Computed values

rhombohedral CuHgO6Ta2 (R32, rhombohedral) was studied in GGA-PBEsol, where its ΔEf equals -1.9 eV atom⁻¹. Within GGA-PBEsol, rhombohedral Co3MnPbSi3 (R3, rhombohedral) is found to have a ΔEf of -0.2 eV atom⁻¹. Within GGA-PBEsol, trigonal Cd3MgTe6Zn2 (P3m1, trigonal) is found to have a ΔEf of -0.4 eV atom⁻¹. W2FeB2 (P4/mbm) was studied in GGA-PBE, where its ΔEf equals -0.4 eV atom⁻¹. NiAs-type CrSb (P63/mmc, hexagonal) (started as P63/mmc) was studied in GGA-PBE, where its ΔEf equals 0.1 eV atom⁻¹. In experiments on CrSb (P63/mmc), the formation enthalpy is -6 kJ/mol, or -0.031 eV per atom (give or take 0.028, at 298 K, by direct synthesis calorimetry). Within DFT-LDA, hexagonal GePdTi (P-62m, hexagonal) (remark: doubtful: it includes the strain energy of another functional's geometry) is found to have a ΔEf of -0.8 eV atom⁻¹. Within optB88-vdW, AlB5N6 (Amm2) is found to have a ΔEf of -1.2 eV atom⁻¹. Within GGA-PBE, stannite-type Cu2MnSe4Sn is found to have a ΔEf of -0.3 eV atom⁻¹.